First-principles data

1. FeB, (010)-oriented film, t ≈ 7 Å, outermost Fe atoms replaced with Mn: r2SCAN net magnetic moment 1.1 μB/atom
2. CrGe2SeS2 [Immm, #71]: SCAN net magnetic moment 0.7 μB/atom
3. Co [Fm-3m], (111) surface, 18.0 Å film: LDA net magnetic moment 1.6 μB/atom
4. TaMnGe4(100) surface [C2/m, #12], 4.1 Å thick: LDA net magnetic moment 0.4 μB/atom
5. Mg2MnB6(001) surface [C2/m, #12], 18.4 Å thick: PBEsol net magnetic moment 0.3 μB/atom
6. L10 CoPt: PBE net magnetic moment 1.1 μB/atom; vs experimental value: net moment = 1.2 μB/atom
7. BaMn2P2 [I4/mmm, #139]: PBE net magnetic moment 0.6 μB/atom
8. VSnSe4 [P2/m, #10], nanosheet, 1-layer: PBE+D3(BJ) net magnetic moment 0.2 μB/atom